Calculated properties

Na2CaV4O12 in P4/nbm by r2SCAN → energy spacing of the two uppermost valence bands 0.00 eV
triclinic Br₂CuSe₆ in P1̄ by r²SCAN+rVV10 → formation enthalpy -0.13 eV per atom
monoclinic O₈P₂PbSn in P2₁/c by r2SCAN → principal EFG component Vzz at the Pb site -25.6 ×10²¹ V/m², η of the EFG at Pb 0.85, principal EFG component Vzz at the Sn site -2.13 ×10²¹ V/m², η of the EFG at Sn 0.55
orthorhombic Al₁₀Pd₂Sr in Cmcm by r2SCAN → plasma frequency ωp 3.73 eV, root-mean-square Fermi velocity 5.05 ×10⁵ m/s, bulk resistivity × electron mean free path 19.6 ×10⁻¹⁶ Ω m², minimum plasma frequency 2.99 eV, largest principal plasma frequency 4.28 eV, electrical resistivity times electron mean free path (ρ·λ) for transport along the best axis 15.7 ×10⁻¹⁶ Ω m²
tetragonal Br₂FFeTl in P4/mmm by r²SCAN+U → me* 0.27 mₑ
rhombohedral Ta₅W₂ in R3̄m by r2SCAN → plasma frequency ωp 6.44 eV, root-mean-square Fermi velocity 5.50 ×10⁵ m/s, bulk resistivity × electron mean free path 7.08 ×10⁻¹⁶ Ω m², minimum plasma frequency 5.84 eV, largest principal plasma frequency 6.72 eV, electrical resistivity times electron mean free path (ρ·λ) for transport along the best axis 6.48 ×10⁻¹⁶ Ω m²
orthorhombic CuGa₃ in Immm by r2SCAN → interband imaginary permittivity ε″ at 0.5 eV 138, interband imaginary permittivity ε″ at 0.75 eV 80, interband imaginary permittivity ε″ at 1 eV 60, interband imaginary permittivity ε″ at 1.25 eV 43, interband imaginary permittivity ε″ at 1.5 eV 33, interband imaginary permittivity ε″ at 2 eV 38
HfWO4 in Cmmm by r²SCAN+U → Weiss temperature -101 K
rhombohedral Ag₂Br₆Re in R3̄ by r²SCAN+rVV10 → mean atomic volume 26.8 A^3/atom
Y5Fe2Bi in I4/mcm by r2SCAN → elastic stiffness constant C11 99.8 GPa, elastic stiffness constant C12 36.8 GPa, elastic stiffness constant C13 38.5 GPa, elastic stiffness constant C33 67.8 GPa, elastic stiffness constant C44 39.2 GPa, elastic stiffness constant C66 34.8 GPa
tetragonal LiO₃Ta in P4mm by r2SCAN → mean atomic volume 12.3 A^3/atom; vs lab value: LiO3Ta (R3c): volume = 10.57 Å³/atom (293 K, diffraction)
triclinic C₁₈H₂₀MnN₄O₈ in P1̄ by r²SCAN+rVV10 → linear pressure coefficient of Eg 19.0 meV/GPa, calculated change in band gap per unit volumetric strain -0.30 eV, calculated hydrostatic deformation potential of the lowest direct gap (dE/d ln V) -0.40 eV, volume scaling exponent of the magnetic moment -0.02, hydrostatic bulk modulus 15.8 GPa
tetragonal AsCa₂FeO₆ in P4mm by r²SCAN+U → max. atomic-sphere spin moment ms 3.77 μ_B
hexagonal ClPoSb in P6₃mc by r²SCAN+rVV10 → calculated smallest valence-to-conduction band separation at the same k-point 0.54 eV, calculated SOC-corrected band gap 0.07 eV
Li3MnRhO6 in C2 by r²SCAN+U → valence band effective density of states Nv at 300 K 3.8e+20 cm^-3, splitting between the top valence band and the next same-spin band 0.82 eV, splitting between the highest spin-up and highest spin-down valence states 0.36 eV
trigonal BaCaCu₂Si₂ in P3̄m1 by r2SCAN → principal EFG component Vzz at the Ba site -15.4 ×10²¹ V/m², η of the EFG at Ba 0.00, magnitude of e²qQ/h at the Ba site 87.9 MHz, frequency of the uppermost Ba NQR line 44.0 MHz, principal EFG component Vzz at the Ca site -1.12 ×10²¹ V/m², η of the EFG at Ca 0.00